Simulation summary

Q: What does r²SCAN give for Sm2SbN [P4/nmm]?
A: The V/N is 24.4 Å3/atom.

Experimentally, Lu3InN (Pm-3m) has a volume of 20.39 Å³/atom (diffraction).
Task: estimate the r²SCAN result for antiperovskite Lu3InN.
Answer: V/N 20.2 Å3/atom

Task: estimate the r²SCAN result for cubic ThZrFe4 [F-43m].
Answer: V/N 16.2 Å3/atom

Task: estimate the r²SCAN result for orthorhombic Cs2CdSn [Cmcm] (NSP calculation).
Answer: V/N 46.8 Å3/atom

Task: estimate the r²SCAN result for triclinic Tl5BiO4 [P1] (NSP calculation).
Answer: V/N 24.3 Å3/atom

Measurements on SnS (Pnma) find a volume of 24.19 Å³/atom (diffraction).
Q: What does r²SCAN+rVV10 give for orthorhombic tin(II) sulfide (SnS) [Ama2]?
A: The V/N is 24.4 Å3/atom.

Q: What does r²SCAN+rVV10 give for Pb3Bi2Te6 [R-3m]?
A: The V/N is 34.5 Å3/atom.

Task: estimate the r²SCAN+rVV10 result for trigonal Li2HfAs2 [P-3m1].
Answer: V/N 18.1 Å3/atom

Task: estimate the r²SCANh result for monoclinic Cd2Hf3O8 [C2/m].
Answer: V/N 13.9 Å3/atom

Measurements on Cs2AlF5 (Pmn21) find a volume of 19.29 Å³/atom (295 K, diffraction).
Q: What does PBE0 give for tetragonal dicesium pentafluoroaluminate (Cs2AlF5) [P4/mmm]?
A: The V/N is 21.2 Å3/atom.

Q: What does r²SCAN+rVV10 give for trigonal Rb2CuFeCl6 [P-3m1]?
A: The V/N is 24.3 Å3/atom.

Measurements on KCd4As3 (R-3m) find a volume of 25.91 Å³/atom (200 K, diffraction).
Task: estimate the r²SCAN+rVV10 result for KCd4As3 [R-3m].
Answer: V/N 25.8 Å3/atom

Task: estimate the r²SCAN+U result for MnTcI2Cl4 [C2].
Answer: V/N 30.1 Å3/atom

Task: estimate the r²SCAN result for triclinic P2S8 [P1].
Answer: V/N 26.3 Å3/atom

Q: What does r²SCAN give for orthorhombic ThCoCu4 [Cmmm]?
A: The V/N is 14.9 Å3/atom.

Experimentally, H5ClO2 (P21/c) has a volume of 9.90 Å³/atom (diffraction).
Task: estimate the optB86b-vdW result for monoclinic (H3O)Cl·H2O [Pm].
Answer: V/N 10.6 Å3/atom

Q: What does r²SCAN+rVV10 give for rhombohedral La2BiSb [R-3m]?
A: The V/N is 35.6 Å3/atom.

Q: What does r²SCAN give for Ta2RuB2 [P4/mbm]?
A: The V/N is 11.8 Å3/atom.

Q: What does r²SCAN+rVV10 give for monoclinic Cs3Zn4Sb5O18 [C2/m]?
A: The V/N is 15.5 Å3/atom.

Task: estimate the LDA result for trigonal RuPd2 [P-3m1].
Answer: V/N 13.8 Å3/atom

Q: What does r²SCAN+rVV10 give for tetragonal Ba2PdUO6 [I4/m]?
A: The V/N is 15.5 Å3/atom.

Q: What does r²SCAN give for monoclinic vanadium diarsenide (VAs2) [C2/m]?
A: The V/N is 16.0 Å3/atom.

Task: estimate the r²SCAN+rVV10 result for Ta3SI7 [P3m1].
Answer: V/N 30.5 Å3/atom

Task: estimate the r²SCAN result for tetragonal ThMnCoAs2 [I4/mmm].
Answer: V/N 17.8 Å3/atom

Q: What does r²SCAN give for orthorhombic ScNiIn2 [Cmcm] (NSP calculation)?
A: The V/N is 19.0 Å3/atom.

Task: estimate the r²SCAN+rVV10 result for orthorhombic VIBr2 [Cmcm].
Answer: V/N 30.7 Å3/atom

Q: What does PBE give for orthorhombic Ta2Cr3Al15 [Fmmm]?
A: The V/N is 15.2 Å3/atom.

Task: estimate the r²SCAN result for CaWN2 [P63/mmc].
Answer: V/N 11.2 Å3/atom

Q: What does r²SCAN+rVV10 give for trigonal Ag2ScInS4 [P3m1]?
A: The V/N is 21.0 Å3/atom.

Q: What does r²SCAN give for Hf4Mn5Fe3 [Amm2]?
A: The V/N is 15.1 Å3/atom.

Q: What does PBE give for tetragonal FeNiBeSi [P4/nmm]?
A: The V/N is 9.9 Å3/atom.

Task: estimate the r²SCAN+rVV10 result for hexagonal Cu(IO3)3 [P63].
Answer: V/N 14.0 Å3/atom